Calculations on FeB-type titanium monoboride (under +1.12% shear between [001] and [010]) with PBEsol yield a mean nearest-neighbour distance of 2.063 Å, a shortest B–neighbor distance in the first coordination shell of 1.798 Å and a d_max from B to its first coordination shell of 1.811 Å. Calculations on AgW3 (Cmmm) (under an applied pressure of 4.5 GPa) with EAM (force field) yield a volume per atom of 16 A^3/atom. With WC, we obtain for ordered AlP0.5As0.5 (P-4m2) (remark: doubtful) an electron effective mass m* of 0.32 m_0. Calculations on ordered Mg0.2Zn0.8S0.6Se0.4 (R3m) ((0001) biaxial strain, ε∥ = -2.4%, ε⊥ = 0) with vdW-DF-cx yield an electron effective mass m* of 0.16 m_0. Calculations on Y3Au3Sb4 (I-43d) (-2.4% biaxial strain in the (001) plane) with r2SCAN yield an electron effective mass m* of 0.26 m_0. Calculations on ordered Cd0.8Hg0.2S0.4Te0.6 (Cm) (-2% biaxial strain parallel to (100)) with Stillinger-Weber (force field) yield an energy difference ΔE with respect to the unstrained lattice of 6.610 meV atom⁻¹ and a ⟨σ∥⟩ (tension positive) of -1.781 GPa. With PBE, we obtain for Ga2PCl (Pmn21) a lowest optical phonon frequency at Γ (imaginary shown as negative) of -59.41 cm-1. Measurements on CdO (Fm-3m) find a bulk modulus of 140 GPa. With MACE-MPA-0 (machine-learned potential), we obtain for rocksalt cadmium oxide a compression modulus of 123 GPa. With HSEsol, we obtain for Ge3Si5 (Pm) (-2.4% uniaxial strain along [100], other dimensions held) a calculated minimum vertical band gap of 0.516 eV. With LDA, we obtain for MoCo2Al (Fm-3m) (+1.5% uniaxial strain along [001]) a volume per atom of 12 A^3/atom. With PBE, we obtain for Ge5C3 (Amm2) a ΔHf of 0.9 eV per atom. Calculations on Ge2COS (Cc) (-0.75% biaxial strain parallel to (001)) with PBE yield a lattice parameter a of 9.690 Å, a b of 6.450 Å, a unit-cell parameter c of 5.750 Å, a density of 3.798 g/cc, a mean nearest-neighbour distance of 1.917 Å and a shortest C–neighbor distance in the first coordination shell of 1.863 Å. In the lab, SiO2 (P42/mnm) shows an optical gap of 8.75 eV (single crystal, 290 K, optical absorption threshold). Calculations on α-cristobalite silica with PBEsol yield a calculated minimum vertical band gap of 5.769 eV. With MACE-MPA-0 (machine-learned potential), we obtain for Ru3Pd3GeSi2 (P-6) (remark: without LO-TO splitting) a highest phonon wavenumber at q = 0 (without LO–TO splitting) of 356 cm-1. With PBEsol, we obtain for SnPbCs2Br6 (Fm-3m) (uniaxial strain ε = +0.8% along [001]) a volume per atom of 40 A^3/atom. With WC, we obtain for alpha-cesium fluorosulfite ((001) biaxial strain, ε∥ = -3%, ε⊥ = 0) a calculated energy band gap of 4.5 eV.